According to PET-OMat-S (machine-learned potential), Mg₄N (space group Pm3̄m, no. 221) has a lowest optical-branch frequency at the BZ center (negative for an imaginary mode) of 197.3 cm-1.
According to revPBE, HfSiTe (space group P4/nmm) has a DOS near EF (about ±0.2 eV) of 0.156 states/eV per atom.
At the DFT-PBE level, ZnCdCa₂O₄ (space group Pm, no. 6) shows an enthalpy of formation of -2.01 eV per atom.
At the DFT-PBEsol level, B1 barium monosulfide (+1% uniaxial strain along [001]) shows a strain energy per atom of 0.878 meV per atom and a uniaxial stress (tension positive) of 0.932 GPa.
At the DFT-PBE level, Ge2Sb2S2Te3 (space group Cm) shows an enthalpy of formation of -0.08 eV per atom.
At the DFT-PBEsol level, Fe₂S₃O₁₂ (space group R3̄, no. 148) shows a maximum local spin moment of 4.048 Bohr magnetons. Experiment gives Fe2S3O12 (monoclinic, P21/c) an ordered moment of 4.52 μB (for Fe, 4.2 K, both Fe sites constrained equal, powder neutron diffraction).
According to DFT-PBEsol, a sheet of Bi2Sb2SeTe5 (+0.75% uniaxial strain along a shortest lattice vector) has a cell length a of 4.273 Å, a lattice parameter b of 7.341 Å, an average nearest-neighbor distance ⟨dNN⟩ of 3.002 Å, a height difference Δz between the highest and lowest atoms of 7.439 Å, a shortest bond length from Se to its first coordination sphere of 3.036 Å and a longest Se bond length in the first coordination shell of 3.096 Å.
According to GW (G0W0 from PBE), rock-salt barium monotelluride has a calculated lowest direct bandgap of 2.913 eV.
According to MACE-MPA-0 (machine-learned potential), zinc-blende cadmium(II) selenide (space group F4̄3m, no. 216) (+0.5% uniaxial strain along [110]) has a strain energy per atom of 0.082 meV per atom and a uniaxial stress (tension positive) of 0.173 GPa.
According to DFT-PBEsol, Zn2CrGe2 (space group Imm2) has a V/N of 16.1 Å^3/atom.
According to DFT-PBE, Mn₅Ca₄Ge₆ (space group Cmc2₁, no. 36) has a V/N of 20.9 Å^3/atom.
At the PBE+D4 level, a freestanding sheet of GaTe (gallium monotelluride) (+1.5% biaxial strain in its plane) shows an ionisation energy of 5.26 eV.
According to r2SCAN+D3(BJ), SrTiO₃ (strontium titanium trioxide) (space group P6₃/mmc, no. 194) (+3.6% biaxial strain in the (0001) plane) has a V/N of 12.9 Å^3/atom. In experiments on unstrained SrTiO3 (Pm-3m), the volume is 11.85 Å³/atom (diffraction).
According to DFT (LDA), Pb3CdTe4 (space group I4/mmm) (remark: doubtful: it includes the strain energy of another functional's geometry) has a total-energy difference E − E(ordered P4/mmm) of -1.008 meV per atom.
According to DFT-PBE, ZrSr₂GeO₆ (space group C2/m, no. 12) has an enthalpy of formation of -2.77 eV per atom.
At the MACE-MPA-0 (machine-learned potential) level, body-centered cubic titanium shows a V/N of 17.0 Å^3/atom. Experiment gives Ti (Im-3m) a volume of 17.68 Å³/atom (298 K, diffraction).
At the DFT-PBE level, Pd₃PtSi₄ (space group P4mm, no. 99) shows an enthalpy of formation of -0.52 eV per atom.
According to PET-OMat-S+D3(BJ) (machine-learned potential), Ge₄SnSiN₈ (space group R3m, no. 160) (-0.5% biaxial strain in the (0001) plane) has a V/N of 10.2 Å^3/atom.
At the r2SCAN+rVV10 level, IrTe2 (space group P-3m1) shows an enthalpy of formation of -0.32 eV per atom.
At the PET-OMat-S (machine-learned potential) level, InNiIrMn (space group F4̄3m, no. 216) shows a V/N of 15.0 Å^3/atom.
According to DFT-PBEsol, Al₄Pt₃ (space group C2/m, no. 12) has a V/N of 14.6 Å^3/atom.
According to rVV10, Sn2V2Te5 (space group P-3m1) (on the lattice of Ge2V2Te5) has a DOS near EF (about ±0.2 eV) of 0.755 states/eV per atom, a DOS spin polarization near EF of 91.02 % and a maximum local spin moment of 2.028 Bohr magnetons.
At the DFT-r2SCAN level, NbTaAl₂O₈ (space group Immm, no. 71) shows a CBM effective mass of 0.94 m_0.
At the MACE-MPA-0 (machine-learned potential) level, TaNbAl6 (space group Cmmm) (-2.25% biaxial strain in the (010) plane) shows a strain energy per atom of 20.41 meV per atom and a mean in-plane stress σ∥ (positive = tensile) of -9.927 GPa.
At the WC level, AgLiH2O2 (space group Pm) shows a calculated energy gap of 0.00 eV.
According to DFT-r2SCAN, Mo₂CSi (space group R3̄m, no. 166) has an enthalpy of formation of -0.06 eV per atom.
At the DFT (LDA) level, TiZrSi₄ (space group F222, no. 22) (+0.8% biaxial strain in the (001) plane) shows a DOS near EF (about ±0.2 eV) of 0.352 states/eV per atom and a mean in-plane stress σ∥ (positive = tensile) of 2.567 GPa.
At the mBJ level, Mg₂Ge₂N₃Cl₃ (space group R3, no. 146) (+1.2% biaxial strain in the (10-10) plane) shows a calculated lowest direct bandgap of 2.925 eV.
According to SevenNet-l3i5 (machine-learned potential), anatase titanium(IV) oxide (space group I4₁/amd, no. 141) (-3% biaxial strain in the (100) plane, other dimensions held) (remark: without LO-TO splitting) has an ω_max(Γ) of 654 cm-1. Experiment gives unstrained TiO2 (anatase, I41/amd) a highest zone-centre phonon of 639 cm⁻¹ (powder, Raman).
According to DFT-r2SCAN, SnSiO₄ (space group P2, no. 3) has a CBM effective mass of 0.49 m_0.
At the PBE+D3(BJ) level, brucite MgH₂O₂ (space group P3̄m1, no. 164) (+6.75% shear strain between [0001] and [1-100]) shows a calculated lowest direct bandgap of 4.517 eV.
At the DFT-PBEsol level, LaMnCo (space group Imma) shows a DOS near EF (about ±0.2 eV) of 0.897 states/eV per atom, a DOS spin polarization near EF of -7.66 % and a maximum local spin moment of 2.694 Bohr magnetons.